cubic Mo in Im-3m, +1.6% (110) biaxial strain | PBEsol | volume 15.6 Å³/atom [experiment: unstrained Mo (Im-3m): volume = 15.59 Å³/atom (diffraction)]
monoclinic Ru<sub>5</sub>Ge in P2/m, under uniaxial strain of +1% in the [010] direction | SOGGA | volume 13.5 Å³/atom
monoclinic In<sub>4</sub>Al<sub>2</sub>AsPSb<sub>4</sub> in C2 | r²SCAN | volume 30.2 Å³/atom
tetragonal AlCo<sub>2</sub>Ni in P4/mmm | N12 | volume 11.0 Å³/atom
triclinic ZnTlAlSe<sub>3</sub>Te in P1 | r²SCAN | volume 27.9 Å³/atom
tetragonal LaCd<sub>2</sub>HgSi in I4mm | r²SCAN | volume 23.4 Å³/atom
triclinic Ag<sub>2</sub>Zn<sub>2</sub>AlGaTe<sub>6</sub> in P1, external pressure of 3 GPa | PBEsol | volume 27.7 Å³/atom
cubic Cd<sub>4</sub>Se<sub>3</sub>O in P-43m | vdW-DF-cx | volume 24.7 Å³/atom
La2Pt2Cd in C2/m | PET-MAD-S 1.6 (machine-learned potential) | volume 24.1 Å³/atom
tetragonal Al<sub>3</sub>P<sub>2</sub>Sb in I-4m2, under uniaxial strain of +2% in the [001] direction | PBEsol | volume 23.3 Å³/atom
trigonal HfTi<sub>2</sub>SnC<sub>4</sub> in P3m1 | PBEsol | volume 14.1 Å³/atom
orthorhombic Mn<sub>2</sub>Fe<sub>3</sub> in Fmmm, external pressure of 12 GPa | MEAM (force field) | volume 11.2 Å³/atom
rhombohedral Ag<sub>8</sub>SF<sub>6</sub> in R-3, +1.5% (10-10) biaxial strain | r²SCANh+SOC | volume 16.0 Å³/atom
Ca2Ga3Al in Cm | MACE-MPA-0 (machine-learned potential) | volume 21.9 Å³/atom
rock-salt InN in Fm-3m, -1.6% (110) biaxial strain | optB88-vdW | volume 13.0 Å³/atom [experiment: unstrained InN (P63mc): volume = 15.39 Å³/atom (diffraction)]
hexagonal Te<sub>2</sub>Se in P6<sub>3</sub>mc, external pressure of 1.5 GPa | HSE06+D3(BJ) | volume 26.9 Å³/atom
rhombohedral ScInS<sub>2</sub> in R-3m | WC | volume 21.7 Å³/atom
orthorhombic CaZn<sub>2</sub>Al<sub>2</sub> in Fmmm | HSE12 | volume 19.5 Å³/atom
trigonal Pd<sub>2</sub>AuIn<sub>3</sub> in P-3m1 | rev-vdW-DF2 | volume 18.8 Å³/atom
rhombohedral RbCs<sub>4</sub>AuP<sub>2</sub> in R-3m | HSE06 | volume 38.0 Å³/atom
tetragonal Ca<sub>2</sub>ScTaO<sub>6</sub> in I4/m | r²SCAN | volume 12.3 Å³/atom
1T-HfSe<sub>2</sub>, -1.2% (0001) biaxial strain | LDA | volume 22.7 Å³/atom
tetragonal KNaSn<sub>2</sub>Bi<sub>2</sub> in P4mm | HSE06 | volume 37.6 Å³/atom
rhombohedral CsOsF<sub>6</sub> in R-3, under uniaxial strain of +1.5% in the [1-100] direction | PET-OMat-S (machine-learned potential) | volume 19.8 Å³/atom
hexagonal Ti<sub>4</sub>AsN<sub>2</sub>S in P-6m2 | BEEF-vdW | volume 12.7 Å³/atom
monoclinic CaSn<sub>2</sub>O<sub>5</sub> in C2/c | SevenNet-l3i5 (machine-learned potential) | volume 14.6 Å³/atom
orthorhombic HfZrB<sub>4</sub> in Pmmm | r²SCAN | volume 10.1 Å³/atom
tetragonal Ti<sub>2</sub>Ag in I4/mmm | HSE06 | volume 17.1 Å³/atom
orthorhombic In<sub>2</sub>NP in Pmm2 | r²SCAN | volume 20.1 Å³/atom
tetragonal Mo<sub>4</sub>Al<sub>3</sub> in I4/mmm | rSCAN | volume 15.3 Å³/atom
trigonal BaGa<sub>2</sub>Si<sub>2</sub> in P-3m1 | PET-OMat-S (machine-learned potential) | volume 25.0 Å³/atom
K2NiF4-type Ca<sub>2</sub>SiO<sub>4</sub> | M06-SX | volume 10.7 Å³/atom [experiment: Ca2SiO4 (P21/c): volume = 12.37 Å³/atom (diffraction)]